{"formula": "TaCoSi", "sg": "#216", "xc": "LDA", "heat of formation [eV/atom]": -0.7}
{"formula": "Rb3K2HgSb2", "sg": "#166", "xc": "PET-OMAD-S (machine-learned potential)", "volume per atom [Å³ per atom]": 40}
{"formula": "V3Ru3Ga2", "sg": "#160", "xc": "r2SCAN-L", "remark": "doubtful: the average over energy may be far from the value at the Fermi level itself, and can even change the other way", "density of states N(E) averaged over approximately E_F ± 0.2 eV [states/eV per atom]": 0.619}
{"formula": "CuFePb", "sg": "#129", "case": "at the lattice parameters of CuFeSb", "xc": "HSE06", "density of states N(E) averaged over approximately E_F ± 0.2 eV [states/eV per atom]": 0.349, "degree of spin polarisation around E_F [%]": -27.24, "highest spin moment of any atom [μB]": 2.941}
{"formula": "C4N5S3", "sg": "#2", "case": "at a pressure of 3 GPa", "xc": "LDA", "volume per atom [Å³ per atom]": 11, "experimental value": "C4N5S3 (P-1) at ambient pressure: volume = 13.91 Å³/atom (293 K, diffraction)"}
{"formula": "PdAuAl2", "sg": "#225", "xc": "PET-MAD-S 1.6 (machine-learned potential)", "heat of formation [eV/atom]": -0.6}
{"formula": "ScRhSnAl4", "sg": "#123", "xc": "PBEsol", "remark": "without LO-TO splitting", "highest Γ-point phonon frequency [cm⁻¹]": 367}
{"formula": "CaCe2O4", "sg": "Fd-3m", "xc": "PBEsol", "G_VRH [GPa]": 32.55, "VRH Young's modulus [GPa]": 87.90, "C11 [GPa]": 133.1, "C12 [GPa]": 80.18, "C44 [GPa]": 37.37, "highest spin moment of any atom [μB]": 0.893}
{"formula": "ZrScB4", "sg": "#191", "xc": "PBEsol", "heat of formation [eV/atom]": -1.0}
{"formula": "CoB2O4 (cobalt metaborate)", "sg": "#15", "case": "parallel spin alignment", "xc": "PBEsol", "highest spin moment of any atom [μB]": 2.571}
{"formula": "Sc4Ag2HgAl", "sg": "#166", "xc": "r²SCAN", "C33 [GPa]": 162.6, "C44 [GPa]": 31.33, "Poisson's ratio (Voigt–Reuss–Hill average)": 0.328, "longitudinal wave speed c_L in a polycrystal [km/s]": 4.555, "transverse elastic wave velocity in the polycrystal [km/s]": 2.306, "θ_D^el [K]": 282.2}
{"formula": "Cr2Os", "sg": "#227", "xc": "PET-OMat-S (machine-learned potential)", "heat of formation [eV/atom]": 0.0}
{"formula": "SnAsS3", "sg": "R-3", "case": "on the lattice of SnPS3", "xc": "LDA", "electron effective mass m* [mₑ]": 0.37}
{"formula": "In3Ga4P3Sb4", "sg": "#160", "xc": "PBEsol", "volume per atom [Å³ per atom]": 27}
{"formula": "Ni2Se3", "sg": "#148", "xc": "HSE06", "density of states N(E) averaged over approximately E_F ± 0.2 eV [states/eV per atom]": 0.319}
{"formula": "La2Cd2Ge", "sg": "Cmcm", "case": "+1.5% uniaxial strain along [100]", "xc": "r²SCAN", "volume per atom [Å³ per atom]": 29}